Computed values

According to r2SCAN, Ge2Lu [No. 65] ((100)-plane biaxial strain: -1%) has a cell length a of 3.898 Å, a unit-cell parameter b of 15.59 Å, a c of 3.904 Å, a theoretical density of 8.967 g/cc, an average nearest-neighbor distance of 2.728 Å and a smallest first-neighbour distance of germanium of 2.526 Å.
According to PBE, Cu3Ni2 [No. 166] has a net magnetization of 0.1 μ_B/atom.
According to PBEsol, InN6Sc2Y3 [No. 8] has a smallest first-neighbour distance of indium of 2.283 Å and a distance from indium to the furthest atom in its first coordination sphere of 2.470 Å.
At the PBE level, InGaAlN3 [P3m1] (at 6 GPa) shows a cell length a of 3.256 Å, a c of 16.06 Å, a theoretical density of 5.711 g/cc, an average nearest-neighbor distance of 1.944 Å, a smallest first-neighbour distance of indium of 2.075 Å and a distance from indium to the furthest atom in its first coordination sphere of 2.174 Å.
At the PBEsol level, Ge2NiPt [No. 14] shows a DOS near EF (about ±0.4 eV) of 0.298 states/eV per atom.
According to PBE+D3(BJ), Mo4SSe7 [No. 6] (under uniaxial strain of -1.2% in the [100] direction) has a cell length a of 5.575 Å, a unit-cell parameter b of 3.268 Å, a c of 12.67 Å, a theoretical density of 6.968 g/cc, an average nearest-neighbor distance of 2.486 Å and a smallest first-neighbour distance of selenium of 2.512 Å.
At the PBE level, O3Se3Te2 [No. 35] (pressure: 4 GPa) shows a calculated electronic band gap of 0.0 eV.
According to PBE+D3(BJ), C2I2SrZr [No. 8] has a smallest first-neighbour distance of zirconium of 2.190 Å and a distance from zirconium to the furthest atom in its first coordination sphere of 2.624 Å.
According to MACE-MPA-0 (machine-learned potential), orthorhombic-I HfO2 [Pbca] has an E_form of -3.7 eV per atom. Experiment gives HfO2 (phase not stated) a formation enthalpy of -271.5 kcal/mol (298 K).
According to PBE, NiPtSi [No. 216] (pressure: 5 GPa) has a lowest q = 0 optical phonon frequency ν_opt (minus sign if imaginary) of 190.9 cm-1.
According to PBEsol, CdS5Zn4 [No. 160] ((10-10)-plane biaxial strain: +1.2%) has a volume of 21 Å³/atom.
According to rev-vdW-DF2, SeTe3W2 [No. 187] (P3m1 ordering, 0% unlike pairs) has a harmonic average of the effective mass of holes over crystal directions of 0.602 m_0 and a relative energy taking the P3m1 atomic ordering with 7% unlike-species pairs as zero of 1.801 meV per atom.
According to r2SCAN, L21 CoCu2Sn (remark: doubtful) has a volume of 14 Å³/atom.
According to MACE-MPA-0+D3(BJ) (machine-learned potential), BrCl3Na4 [No. 139] has a volume of 23 Å³/atom.
At the PBE level, CdHgSSe [No. 25] shows a GH of 15.04 GPa, a modulus of elasticity (Hill average) of 40.81 GPa, a Poisson's ratio (Voigt–Reuss–Hill average) of 0.357, a speed of sound (longitudinal, polycrystalline) of 3.294 km/s, a polycrystalline transverse sound velocity of 1.554 km/s and a ΘD (elastic) of 170.9 K.
At the PBE level, wurtzite zinc telluride [No. 186] shows a calculated electronic band gap of 1.4 eV. In the lab, ZnTe (P63mc) shows a band gap of 2.3 eV (nanostructure, micro-photoluminescence of single nanowires at room temperature).
According to r2SCAN, Pt3Cu [P-6m2] (remark: doubtful: it includes the strain energy of another functional's geometry) has an E_form of -0.1 eV per atom.
According to MACE-MPA-0 (machine-learned potential), Al3AsNP [No. 156] has a volume of 18 Å³/atom.
At the r2SCAN+rVV10 level, CaHf2O6Pb [No. 123] (remark: doubtful) shows a harmonic average of the effective mass of holes over crystal directions of 1.863 m_0.
At the r2SCAN level, BiBrSn [No. 156] (remark: doubtful: it includes the strain energy of another functional's geometry) shows an E_form of -0.1 eV per atom.
At the r2SCAN level, Ba2NbO6Sc [No. 123] shows a volume of 14 Å³/atom.
At the PBEsol level, HfO8SiZr2 [No. 38] shows an electron effective mass m* of 0.78 m_0.
According to HSE06, Ba2O6SnTi [No. 225] has a calculated smallest direct gap of 4.605 eV.
According to rSCAN, a sheet of BiAs3Se3Te3 (on the lattice of BiSb3Se3Te3) has a calculated smallest direct gap of 1.020 eV.
At the SevenNet-l3i5 (machine-learned potential) level, Mn2STe [R3m] (+1.5% shear strain between [0001] and [11-20]) shows a strain-induced change in total energy of 0.200 meV per atom and a shear stress of 0.162 GPa.
At the PBEsol level, AlNi2SbTi2 [No. 160] ((0001) biaxial strain, ε∥ = +1.6%, ε⊥ = 0) shows a strain-induced change in total energy of 7.606 meV per atom and a mean in-plane normal stress in the tension-positive convention of 4.921 GPa.
According to PET-MAD-S 1.6 (machine-learned potential), As2Cu3I2Ta [No. 35] ((010)-plane biaxial strain: -0.75%) has a strain-induced change in total energy of 0.604 meV per atom and a mean in-plane normal stress in the tension-positive convention of -0.503 GPa.
According to MEAM (force field), γ-TiAl [P4/mmm] (+2.4% biaxial strain in the (100) plane, other dimensions held) (remark: without LO-TO splitting) has an ω_max(Γ) of 345 cm-1.
According to PET-OMAD-S (machine-learned potential), Al8As6PSb [No. 25] (remark: without LO-TO splitting) has an ω_max(Γ) of 393 cm-1.
According to PET-OMAD-S (machine-learned potential), rutile germanium(IV) oxide [No. 136] (under uniaxial strain of -2.4% in the [001] direction) has a strain-induced change in total energy of 7.340 meV per atom and a longitudinal stress in uniaxial tension (+) or compression (−) of -10.51 GPa.
At the LAK level, ZrSeTe [P63mc] (remark: doubtful: it includes the strain energy of another functional's geometry) shows an E_form of -1.0 eV per atom.
According to PBEsol, AlInN3Sc [No. 107] (remark: without LO-TO splitting) has an ω_max(Γ) of 705 cm-1.